Computed values

HSE06+D3 predicts that InCuBi₂O₆ (P1̄) has a volume of 13.1 Å³ per atom.
r2SCAN+rVV10 gives AlGe₅Bi₂ (C2/m) a volume of 25.8 Å³ per atom.
r2SCAN+U gives WMnSrO₆ (Pmmm) a volume of 12.8 Å³ per atom.
r2SCAN gives GaCo₂Li (Fm3̄m) (ISPIN = 1) a volume of 10.9 Å³ per atom.
r2SCAN predicts that VCa₅P₄ (P1̄) has a volume of 25.2 Å³ per atom.
r2SCAN predicts that AlV₉Ti₆ (Pm3̄m) has a volume of 15.8 Å³ per atom.
r2SCAN predicts that Hf₅B₂ (P6̄m2) has a volume of 17.1 Å³ per atom.
r2SCAN predicts that Mo₇Si₃ (P1̄) has a volume of 14.5 Å³ per atom.
r2SCAN gives L12 MnNi3 (Pm-3m) a volume of 11.2 Å³ per atom. In the lab, it shows a volume of 11.60 Å³/atom (diffraction).
r2SCAN+rVV10 predicts that KMoAsS (R3m) has a volume of 20.1 Å³ per atom.
r2SCAN+U predicts that UMn₂CdO₆ (R3) has a volume of 13.1 Å³ per atom.
r2SCAN gives CuSiO (P2221) a volume of 13.0 Å³ per atom.